First-principles data

Compound & Space group & System & Functional & Result & measured \\
\hline
CdHgZn2Te2Se2 & P1 & on the lattice of MgHgZn2Te2Se2 & DD-RSH-CAM & calculated band gap 1.56 eV & - \\
trigonal W$_5$SiN$_6$ & P3m1, no. 156 & - & GGA-PBEsol & density of states within about 0.4 eV of the Fermi level 0.498 states/eV per atom; shear modulus (Hill average) 82.32 GPa; Young's modulus (Hill average) 227.0 GPa; elastic constant C11 396.4 GPa; elastic constant C12 251.1 GPa; elastic constant C13 233.1 GPa & - \\
Ba4AgAuO6 & Cmcm & - & PET-OMAD-S (machine-learned potential) & volume 17.9 Å³ per atom & volume = 18.22 Å³/atom (diffraction) \\
tetragonal SrCu$_2$O$_4$ & I4$_1$/a, no. 88 & shear strain of +2.4% between the [110] and [001] directions & HSE & calculated smallest direct gap 2.243 eV & - \\